Computed values

B19 TiPt (space group Pmma), neutral Pt vacancy, 32-atom cell
functional: DFT-r2SCAN
mean outward displacement of first-shell atoms from the defect site: -0.030 Å
maximum change in position of a host atom: 0.124 Å

Mg4S3Te (space group Amm2)
functional: DFT-PBE
bulk modulus K: 48 GPa

β-CuGaO2, (100) surface, 8.0 Å film
functional: BLYP
IP: 5.10 eV

KRb3Bi8 (space group P-4m2, tetragonal)
functional: r2SCAN+D3(BJ)
remark: doubtful: it includes the strain energy of another functional's geometry
formation energy per atom: -0.36 eV/atom

CdAl2S4 (space group I41/amd, tetragonal), Se dopant on a S site, 1 in 16
functional: DFT-PBEsol
computed width of the largest electronic gap close to E_F: 2.257 eV
computed ε(lowest unoccupied) − ε(highest occupied): 2.257 eV
experiment: undoped CdAl2S4 (I-4): band gap 3.82 eV (single crystal, 295 K, transmittance and reflectance)

MnPS3 (space group C2/m, monoclinic), two-dimensional crystal, 1 layer
functional: DFT (LDA)
remark: not the ground state
total magnetic moment per atom: 0.97 μ_B/atom

SnSi3C4 (space group P3m1, trigonal), neutral vacancy on the Sn sublattice, under -1.5% of biaxial strain in the (0001) plane (on the ordered crystal's own axes), 32-atom cell, from the pure elements
functional: DFT-PBEsol
formation energy: 3.85 eV

cubic GeTe (space group Fm-3m), (100) surface, 18.0 Å film
functional: RPBE
remark: doubtful: the cells may differ in a second way, such as a distortion that only some of them made, so their differences needn't come from the stated change
IP: 4.15 eV

InGaSeTe (space group R3m, rhombohedral), two-dimensional crystal, 3 layers
functional: r2SCAN+D3(BJ)
remark: doubtful
electron affinity: 4.84 eV

Sc4GaN5 (space group R-3m, rhombohedral)
functional: DFT-PBEsol
lattice parameter a: 3.143 Å
lattice constant c: 37.99 Å

NiSi3P4 (space group I-42m, tetragonal), neutral P self-interstitial, 32-atom cell
functional: PW91
computed ε(lowest unoccupied) − ε(highest occupied): 0.000 eV

Al2PAs (space group Cm, monoclinic), neutral P self-interstitial, 36-atom cell
functional: mBJ
computed width of the largest electronic gap close to E_F: 0.869 eV
computed ε(lowest unoccupied) − ε(highest occupied): 0.000 eV

ZnCl2 (space group Pna21, orthorhombic), (100) surface, 9.6 Å film
functional: PBE0@PBE
computed minimum direct band gap: 5.547 eV

CuInSSe (space group P3m1, trigonal)
functional: MS2
density of states N(E) averaged over approximately E_F ± 0.2 eV: 0.154 states/eV per atom
mean Fermi velocity ⟨v_F⟩: 2.745 10⁵ m/s

ZnSnO3 (space group C2/m, monoclinic), (100) surface, 19.0 Å film
functional: PBE+D3
surface energy σ: 0.98 J m⁻²

GeCrTe3, sheet
functional: DFT-HSE06
computed energy band gap: 0.96 eV

In2GaAlSb4 (space group Cm, monoclinic), (010) surface, 9.1 Å film
functional: DFT-r2SCAN
electron affinity: 3.86 eV

Ti4Ge2Ni3Si3 (space group C2, monoclinic)
functional: BLYP
density of states N(E) averaged over approximately E_F ± 0.4 eV: 0.776 states/eV per atom

WMoSi2 (space group P-3m1)
functional: DFT-PBEsol
average volume per atom: 14.6 A^3/atom

HInO2 (space group Pmn21, orthorhombic), (100) surface, 6.7 Å film
functional: PBE+D3
remark: doubtful: it includes the strain energy of another functional's geometry
surface energy σ: 1.21 J m⁻²

TaV4Cr (space group F-43m, cubic), Zr dopant on a Ta site, 1 in 4
functional: DFT-PBE
lattice parameter a: 7.017 Å
⟨d_NN⟩ (dopant site, 16-fold coordination): 2.973 Å
atomic volume change ΔΩ/Ω_0: 1.204 %

D022 TaAl3 (space group I4/mmm, tetragonal)
functional: PET-MAD-S 1.6 (machine-learned potential)
average volume per atom: 15.6 A^3/atom
experiment: volume 15.75 Å³/atom (293 K, diffraction)

CdZnO2 (space group Cm, monoclinic), (010) surface, 5.1 Å film
functional: DFT-PBEsol
IP: 5.88 eV

VMoNi4 (space group C2/m, monoclinic), (100) surface, 6.3 Å film
functional: PET-OMat-S (machine-learned potential)
surface energy σ: 2.35 J m⁻²

TaWMo (space group P3m1, trigonal), (11-20) surface, 6.8 Å film
functional: DFT-PBE
average distance from each atom to its closest neighbor: 2.714 Å
slab thickness between the outermost nuclei: 4.577 Å
minimum interatomic distance: 2.687 Å

SnSi3Ge4 (space group P-43m, cubic), neutral Si self-interstitial, 32-atom cell, from the pure elements
functional: DFT-r2SCAN
formation energy: 4.41 eV

Ga3PAs2 (space group P63mc, hexagonal), (10-10) surface, 3.4 Å film
functional: PET-MAD-S 1.6+D3(BJ) (machine-learned potential)
surface energy σ: 0.64 J m⁻²

HfTiC2 (space group C2/m, monoclinic)
functional: DFT-PBE
remark: doubtful: it includes the strain energy of another functional's geometry
formation energy per atom: -0.89 eV/atom

GaAl2SbAs2 (space group I-4m2, tetragonal), (100) surface, 6.3 Å film
functional: DFT-r2SCAN
electron affinity: 4.87 eV

Si3Ge5 (space group P-43m, cubic)
functional: GW (G₀W₀@PBE)
computed energy band gap: 0.94 eV

Mg2Cl3Br (space group P-6m2, hexagonal)
functional: DFT-PBEsol
average volume per atom: 26.5 A^3/atom

WMoS2Se2 (space group Pm), neutral S-on-Se antisite (site 4 of 4), 24-atom cell
functional: HSE06@PBE
computed width of the largest electronic gap close to E_F: 1.312 eV
computed ε(lowest unoccupied) − ε(highest occupied): 1.312 eV
experiment: WMoS2Se2 (alloy, P63/mmc): optical gap 1.74 eV (nanostructure, UV-Vis absorbance)